compound  symmetry  case  functional  remark  result  measured
Sc4ZnS2  Cmcm  -  r2SCAN meta-GGA  -  shear modulus 45 GPa; Young's modulus 116 GPa  -
arsenic pentasulfide  Fdd2  -  r2SCAN+rVV10  -  density 2.73 g/cm³; energy above competing phases 39 meV/atom; cohesive energy 3.16 eV/atom  -
B20 chromium monosilicide  -  -  r2SCAN meta-GGA  -  density 5.39 g/cm³; energy above competing phases 70 meV/atom; cohesive energy 4.25 eV/atom; states at Fermi level 0.39 per eV per atom  density = 5.43 g/cm³ (cubic, theoretical density)
La2O  Fd-3m  -  r2SCAN meta-GGA  -  energy of formation -1.9 eV/atom  -
CClF3  Cmc21  -  r2SCAN+D4  -  net moment 0.0 μB/atom  -
MoPt2-type WPt2  -  -  the RPA on formation and cohesion (on r2SCAN's orbitals)  -  cohesive energy by the RPA 6.91 eV per atom; formation energy by the RPA -0.38 eV per atom  -
antifluorite sodium oxide  -  -  G0W0@r2SCAN, before the exciton  -  theoretical band gap by G0W0, before the exciton 4.61 eV  -
barium pyrophosphate  Pnma  -  HSE06 hybrid DFT  -  theoretical band gap 7.0 eV  -
lithium dihydrogen phosphate  Pna2_1  -  HSE06 hybrid DFT  -  theoretical least direct gap 7.55 eV  -
Ti5Sb(100) slab  C2/m  -  r2SCAN meta-GGA  -  surface energy 1.8 J/m2  -
MgIn8  I4/mmm  -  r2SCAN meta-GGA  -  density 6.86 g/cm³; cohesive energy 2.35 eV/atom; states at Fermi level 0.34 per eV per atom  -
vanadium diarsenide  C2/m  -  r2SCAN meta-GGA  -  energy given off on taking up N2 2.79 eV per molecule; mass that the first step takes up as N2 7.0 %  -
tetradymite-type Sb2Te2Se  -  -  the RPA on formation and cohesion (on r2SCAN's orbitals)  -  cohesive energy by the RPA 2.63 eV per atom; formation energy by the RPA -0.18 eV per atom  -
Sr3(BO3)2  R-3c  (01-12) surface  r2SCAN meta-GGA  -  surface energy 0.8 J/m2  -
SrV2O5  Pmmn  -  r2SCAN meta-GGA  -  bulk modulus 71 GPa  -
Li5AlCl8  Cmmm  -  r2SCAN meta-GGA  -  volume 19 Å³/atom  -
Ca3ScAl8  P-4m2  -  r2SCAN meta-GGA  -  energy of formation -0.4 eV/atom  -
RuIn3  P42/mnm  (111) surface, another cut  r2SCAN meta-GGA  may be polar  surface energy 1.1 J/m2  -
chalcopyrite BeGeAs2  -  -  r2SCAN meta-GGA  -  shear modulus 58 GPa; Young's modulus 140 GPa  -
Cu2GaBS4  I-4  -  r2SCAN+rVV10  -  density 4.33 g/cm³; energy above competing phases 9 meV/atom; cohesive energy 4.32 eV/atom  -
Ba2OTe  P4/nmm  -  diffusion Monte Carlo on cohesion (with LDA's fixed nodes)  -  cohesive energy by diffusion Monte Carlo 4.79 eV per atom  -
V3Zn  Pm-3n  -  r2SCAN meta-GGA  -  volume 14 Å³/atom  -
α-lithium aluminum hydride  P2_1/c  -  r2SCAN meta-GGA  -  volume 11 Å³/atom  volume = 11.47 Å³/atom (diffraction)
HfCuSi  Pnma  -  r2SCAN meta-GGA  -  density 9.98 g/cm³; energy above competing phases -37 meV/atom; cohesive energy 5.61 eV/atom; states at Fermi level 0.39 per eV per atom  -
Li3CrO4  Pmn21  -  r2SCAN+U  -  shear modulus 35 GPa; Young's modulus 89 GPa  -
Co2Pd3  R-3m  -  r2SCAN meta-GGA  -  shear modulus 69 GPa; Young's modulus 182 GPa  -
monoclinic yttrium oxide  C2/m  -  r2SCAN meta-GGA  -  net moment 0.0 μB/atom  -
Sc2Pt5Al  Pbam  -  r2SCAN meta-GGA  -  bulk modulus 194 GPa  -
Cs4InI5(111) slab  P4  -  r2SCAN+rVV10  -  surface energy 0.2 J/m2  -
SrZrO3  Pnma  -  HSE06 hybrid DFT  -  energy of formation -3.4 eV/atom  formation enthalpy = -1768 kJ/mol (orthorhombic perovskite, powder, 298.15 K, emf third-law analysis combined with binary oxide data)
CsSrPO4  P2_1/m  -  diffusion Monte Carlo on cohesion (with LDA's fixed nodes)  -  cohesive energy by diffusion Monte Carlo 5.26 eV per atom  -
BaSrCu2O4  P4/mmm  (101) surface  r2SCAN meta-GGA  -  work function 3.4 eV  -